Calculated properties

| formula | space group | experiment | functional | remark | heat of formation [eV per atom] |
|---|---|---|---|---|---|
| TiSiC₂ | P6₃mc | - | PBE | - | -0.10 |
| MnCo₃ | P4/mmm | - | PBEsol | - | 0.09 |
| PbAl2HfO6 | P4/mmm | - | SevenNet-0+D3(BJ) (machine-learned potential) | - | -2.62 |
| NbZrTi2O8 | I-4m2 | - | PBE | doubtful: it includes the strain energy of another functional's geometry | -2.90 |
| Y₆ScAlN₈ | C2/m | - | PBEsol | doubtful: it includes the strain energy of another functional's geometry | -1.78 |
| GeSi2C2Sn | P3m1 | - | SevenNet-l3i5 (machine-learned potential) | - | 0.35 |
| Al₂GaN₃ | P3m1 | - | SevenNet-l3i5 (machine-learned potential) | - | -1.14 |
| SrMg2CO | P3m1 | - | SevenNet-l3i5 (machine-learned potential) | - | -0.74 |
| SrFe₂Bi₂ | Pm | - | PBE | - | 0.10 |
| Ba₂SrHf₃O₉ | P4/mmm | - | PBEsol | - | -3.48 |
| CrWMoO₉ | P2/m | - | PBEsol | - | -1.79 |
| La3RuAl2O9 | P4/mmm | - | PBEsol | doubtful: it includes the strain energy of another functional's geometry | -3.05 |
| Mg₃Cd₅Te₈ | Pm | - | LDA | - | -0.50 |
| EuFe₆Al₆ | Immm | - | PBE+U | - | -0.27 |
| ScInGaN₃ | Cm | - | LAK | doubtful: it includes the strain energy of another functional's geometry | -0.84 |
| TaWReP₃ | Cm | - | r2SCAN | - | -0.53 |
| Pt₃Sn₇ | Im3̄m | - | revTPSS | doubtful: it includes the strain energy of another functional's geometry | -0.37 |
| tetragonal SrZrO₃ | - | SrZrO3 (orthorhombic perovskite, Pnma): formation enthalpy = -1768 kJ/mol (powder, 298.15 K, emf third-law analysis combined with binary oxide data) | PBE | - | -3.30 |
| ScTaO4 | Pmn21 | - | LDA | doubtful: it includes the strain energy of another functional's geometry | -3.40 |
| SrCaSn₂O₆ | I4̄2m | - | PBE | doubtful: it includes the strain energy of another functional's geometry | -2.04 |
| TaNb₂N₃ | I4/mmm | - | PET-MAD-S 1.6 (machine-learned potential) | - | -1.13 |
| CaMnS₂ | R3m | - | SevenNet-0 (machine-learned potential) | not the ground state | -1.17 |
| CsCl-type SiRu | Pm3̄m | SiRu (phase not stated): formation enthalpy = -84.5 kJ/mol (298 K) | PBE | - | -0.60 |
| BaSrHf2S6 | P-6m2 | - | LAK | doubtful: it includes the strain energy of another functional's geometry | -2.00 |